Crystal  Space group  System  Theory  Magnetic moment [μB per atom]  measured
FeNiO2  P3m1  -  revPBE  1.5  -
CuMn2BiTe4  Cm  +3% biaxial strain in the (010) plane  DFT (PBE)  1.2  -
TiYAl2O6  P4/mmm  at 20 GPa  DFT-LDA  0.1  -
MnBi2S4  R-3m  -  LDA (VWN)+U  0.7  -
face-centered cubic Co  -  +0.5% biaxial strain in the (110) plane  DFT (PBEsol)  1.7  unstrained Co (fcc, Fm-3m): saturation moment per atom 1.751 μB (extrapolated from measurements above the hcp-fcc transformation)
TiGaO3  R3c  on the lattice of TiInO3  DFT (PBEsol)  0.2  -
Ti4CrMoN6  C2/m  +3.6% uniaxial strain along [100]  HSE06 hybrid DFT  0.2  -
InFeO3  R3c  spins alternating (0001) planes  DFT (PBE)  0.0  -
CoAu2Cu  C2/m  at 6 GPa  DFT (PBE)  0.4  -
MnCoPtNi  Pmm2  -  DFT-LDA  1.4  -
AgFeO2  R-3m  +1.5% uniaxial strain along [1-100]  WC  0.3  -
Mo3Ni2Si  Fd-3m  -  DFT (PBE)  0.0  -
FeCl3  P63/mcm  -  rev-vdW-DF2  0.2  -
NbVO4  Pmn21  +2.25% uniaxial strain along [010], other dimensions held  DFT (PBEsol)  0.3  -
Cs4CaCo3F12  P1  -  PBE+U  0.1  -
Ru5Ir3Ag2  Cmmm  -  r2SCAN meta-GGA  0.5  -
CoPd  R-3m  -1.5% uniaxial strain along [0001]  r2SCAN meta-GGA  1.1  unstrained CoPd (alloy, Fm-3m): saturation moment per atom 1.165 μB (magnetic induction)
Cr3PtN  Pm-3m  +3.6% biaxial strain in the (111) plane, other dimensions held  DFT (PBEsol)  0.4  -
MnZn4S5  P3m1  -  DFT (PBEsol)  0.5  -
Co2OTe  P3m1  +2.4% uniaxial strain along [11-20]  DFT (PBEsol)  0.7  -
Li2MnV3O8  P63mc  -  DFT (PBEsol)  0.6  -
FeSbO4  F222  +1.6% biaxial strain in the (100) plane  r2SCAN+rVV10  0.0  -
K3V3C2O12  P31m  -  PBE+U  0.1  -
DyNbS4  I-4m2  -  DFT (PBE)  0.8  -